Computed values

DFT-r2SCAN gives Ca3Al3SbSi2O14 [P321, No. 150] (remark: without LO-TO splitting) a top zone-centre optical mode of 1001 cm⁻¹.

r2SCAN+rVV10 predicts that Cu2TiF8 [C2/m, No. 12] (remark: has imaginary modes; without LO-TO splitting) has a top zone-centre optical mode of 647 cm⁻¹.

DFT-r2SCAN gives TiCoRuAl [F-43m, No. 216] (remark: without LO-TO splitting) a top zone-centre optical mode of 343 cm⁻¹.

r2SCAN+rVV10 gives Ruddlesden-Popper Ba3Zr2S7 [P4_2/mnm, No. 136] (remark: without LO-TO splitting) a top zone-centre optical mode of 442 cm⁻¹.

DFT-r2SCAN gives alpha-potassium alanate (remark: without LO-TO splitting) a top zone-centre optical mode of 1845 cm⁻¹. In experiments on it, the highest zone-centre phonon is 1779 cm⁻¹ (Raman).

DFT-r2SCAN gives Ba6Os2ON6 [R-3, No. 148] (remark: without LO-TO splitting) a top zone-centre optical mode of 887 cm⁻¹.

DFT-r2SCAN predicts that InAlO2 [R-3m] (remark: without LO-TO splitting) has a top zone-centre optical mode of 685 cm⁻¹.

r2SCAN+U gives Sr2ScMoO6 [P2_1/c, No. 14] (remark: without LO-TO splitting) a top zone-centre optical mode of 810 cm⁻¹.

DFT-r2SCAN predicts that Rb2SeO4 [Pnma] (remark: without LO-TO splitting) has a top zone-centre optical mode of 892 cm⁻¹.

r2SCAN+U predicts that NiMoF6 [R-3, No. 148] (remark: without LO-TO splitting) has a top zone-centre optical mode of 637 cm⁻¹.

DFT-r2SCAN predicts that SrCd2P2 [P-3m1, No. 164] (remark: without LO-TO splitting) has a top zone-centre optical mode of 259 cm⁻¹.

r2SCAN+U gives Ti3V2W(PO4)6 [R3, No. 146] (remark: without LO-TO splitting) a top zone-centre optical mode of 1205 cm⁻¹.